{"formula": "IrAuSn4", "case": "film with its surfaces parallel to the (101) planes, about 11 Å thick ({111} on the underlying cubic axes), with Ge for the outermost Sn", "xc": "hybrid DFT (HSE06)", "electron work function [eV]": 4.50}
{"formula": "monoclinic RbAgAu2Se2", "sg": "C2/m", "xc": "DFT-PBEsol", "average volume per atom [Å³/atom]": 28.6}
{"formula": "HfB2", "case": "film with its surfaces parallel to the (10-11) planes, about 15 Å thick, with V for the outermost Hf", "xc": "DFT (r2SCAN)", "density of states within about 0.2 eV of the Fermi energy [states/eV per atom]": 0.200}
{"formula": "1T'-MoTe2", "xc": "rVV10", "average volume per atom [Å³/atom]": 26.7, "measured": "MoTe2 (P63/mmc): volume 24.96 Å³/atom (diffraction)"}
{"formula": "trigonal Pb3Hf2SnO9", "sg": "P3m1", "case": "Au_Pb center (site 3 of 3), 1 in 9", "xc": "DFT (LDA)", "remark": "doubtful: it includes the strain energy of another functional's geometry", "substitutional energy [eV]": 4.55}
{"formula": "wadsleyite (Mg2SiO4)", "sg": "Imma", "xc": "DD-r2SCANH", "theoretical largest spacing between adjacent energy levels near the Fermi level [eV]": 8.754, "theoretical energy gap between occupied and unoccupied states [eV]": 8.754, "measured": "Mg2SiO4 (Pnma): optical gap 8.4 eV (optical absorption and reflectivity)"}
{"formula": "tetragonal Sc2IrAl(110) surface", "sg": "P4/mmm", "case": "11.6 Å film", "xc": "DFT (LDA)", "density of states within about 0.2 eV of the Fermi energy [states/eV per atom]": 0.587}
{"formula": "trigonal Pt3Ag2(10-10) surface", "sg": "P-3m1", "case": "9.5 Å film", "xc": "hybrid DFT (HSE06)", "density of states within about 0.2 eV of the Fermi energy [states/eV per atom]": 0.515}
{"formula": "tetragonal NiCu2Al", "sg": "I4/mmm", "xc": "DFT-PBEsol", "average volume per atom [Å³/atom]": 11.6}
{"formula": "monoclinic SnBiSbTe4", "sg": "P2/m", "case": "nanosheet, 1 layer", "xc": "rVV10", "m_e* [m₀]": 0.10}
{"formula": "tetragonal Cs3CdBr5", "sg": "I4/mcm", "case": "Al_Cd center, 1 in 4", "xc": "PBEsol+D3(BJ)", "remark": "doubtful: it includes the strain energy of another functional's geometry", "substitutional energy [eV]": 1.01}
{"formula": "RbLiCrO4", "sg": "P31c", "case": "F substituting for O (5-fold site), 1 in 24", "xc": "DFT-PBEsol", "net spin magnetisation per cell [μB]": 1, "maximum spin magnetic moment on a single atom [μB]": 0.711}
{"formula": "monoclinic ordered GaP0.125As0.5Sb0.375", "sg": "Cm", "case": "v_Sb^{×} center (site 3 of 3), 32-atom cell, from the pure elements", "xc": "DFT-PBEsol", "defect formation enthalpy ΔH_f [eV]": 2.35}
{"formula": "rhombohedral Ag2RhCl6", "sg": "R-3", "case": "v_Rh^{×} center, 36-atom cell", "xc": "r2SCAN+rVV10", "density of states within about 0.4 eV of the Fermi energy [states/eV per atom]": 0.636}
{"formula": "TiAu9", "sg": "C2/m", "case": "neutral Au vacancy (site 2 of 5), 30-atom cell, Au-rich", "xc": "DFT (r2SCAN)", "defect formation enthalpy ΔH_f [eV]": 0.52}
{"formula": "Ag5ZnIn", "sg": "P4/mmm", "case": "Mg substituting for In, 1 in 4", "xc": "hybrid DFT (HSE06)", "remark": "doubtful: it includes the strain energy of another functional's geometry", "substitutional energy [eV]": -0.36}
{"formula": "rhombohedral Rb2AgCrCl6", "sg": "R-3", "case": "Se_Cl center, 1 in 18", "xc": "r2SCAN+rVV10", "remark": "doubtful: the run may have ended in a false, metastable or unconverged electronic or spin state", "net spin magnetisation per cell [μB]": 10}
{"formula": "tetragonal Hf2WGa2(100) surface", "sg": "P4/mbm", "case": "6.9 Å film", "xc": "v2-sregTM", "theoretical VBM–CBM gap [eV]": 0.00}
{"formula": "monoclinic Pd4Cu3In2(100) surface", "sg": "C2/m", "case": "8.0 Å film", "xc": "DFT (LDA)", "density of states within about 0.2 eV of the Fermi energy [states/eV per atom]": 0.462}
{"formula": "trigonal CaZnO2(10-10) surface", "sg": "P3_121", "case": "11.0 Å film", "xc": "r2SCAN+D3(BJ)", "IP [eV]": 4.95}
{"formula": "tetragonal Zr3Fe(110) surface", "sg": "P4/mmm", "case": "6.8 Å film", "xc": "EAM (force field)", "surface energy γ [J/m^2]": 1.78}
{"formula": "tetragonal Ir2AuSi2(101) surface", "sg": "I4/mmm", "case": "3.5 Å film", "xc": "optB88-vdW", "remark": "doubtful", "density of states within about 0.2 eV of the Fermi energy [states/eV per atom]": 0.294}
{"formula": "YbNi2Si2", "sg": "I4/mmm", "case": "neutral Yb vacancy, 25-atom cell", "xc": "DFT (r2SCAN)", "mean radial shift ⟨Δr⟩ of the defect's first neighbours (negative if inward) [Å]": -0.006, "maximum host-atom displacement Δr_max [Å]": 0.032}
{"formula": "V5S4", "sg": "I4/m", "case": "I substituting for S, 1 in 12", "xc": "DFT (r2SCAN)", "unit-cell edge length a [Å]": 9.006, "c-axis lattice parameter [Å]": 3.207, "mean distance between the dopant and its 6 nearest neighbours [Å]": 2.674, "ΔV/V (per-atom volumes) [%]": 2.953}